Simulation summary

r2SCAN gives AgSb [Amm2, orthorhombic] an average volume per atom of 23.9 Å³ per atom. PBEsol gives RhCu2Al [P4mm, tetragonal] an average volume per atom of 12.4 Å³ per atom. In the lab, unstrained SrPt5 (P6/mmm) shows a volume of 18.35 Å³/atom (diffraction). WC gives SrPt5 [P6/mmm] (+2.4% biaxial strain in the (10-10) plane) an average volume per atom of 18.9 Å³ per atom. r²SCAN+rVV10+SOC gives HfZrSnS6 [Cm, monoclinic] an average volume per atom of 22.9 Å³ per atom. r²SCAN+SOC gives TaNb3C2Sb2 [P3m1, trigonal] an average volume per atom of 15.9 Å³ per atom. PET-OMAD-S (machine-learned potential) gives CdZn2SeTe2 [P2, monoclinic] an average volume per atom of 25.1 Å³ per atom. MACE-MPA-0+D3(BJ) (machine-learned potential) gives LuSbI6 [C2, monoclinic] an average volume per atom of 40.6 Å³ per atom. HISS gives Ti2NiSi [P4/mmm] an average volume per atom of 13.5 Å³ per atom. r2SCAN gives FePt2Ni [P4/mmm, tetragonal] ((001) biaxial strain, ε = +0.5%) an average volume per atom of 13.6 Å³ per atom. PET-OMAD-S (machine-learned potential) gives CsBr [P63/mmc] (started as wurtzite) an average volume per atom of 57.5 Å³ per atom. LDA predicts that Mg2CdZn2S5 [I-4m2, tetragonal] ((001) biaxial strain, ε = +1.5%) has an average volume per atom of 21.5 Å³ per atom. r2SCAN predicts that Zr2MoAg [P4/mmm, tetragonal] has an average volume per atom of 19.4 Å³ per atom. PBEsol predicts that Mg3CuGa3Ge2 [P-62m, hexagonal] has an average volume per atom of 17.3 Å³ per atom. Experiment gives unstrained MoNi4 (I4/m) a volume of 11.66 Å³/atom (diffraction). HISS predicts that D1a MoNi4 ((001) biaxial strain, ε = -3%) has an average volume per atom of 10.8 Å³ per atom. PET-OMat-S (machine-learned potential) gives MgSrZnN2 [I4mm, tetragonal] an average volume per atom of 16.6 Å³ per atom. Experiment gives unstrained CoPt (P4/mmm) a volume of 13.34 Å³/atom (diffraction). LAK gives L10 CoPt (ε_[110] = -1.2%, uniaxial) an average volume per atom of 14.1 Å³ per atom.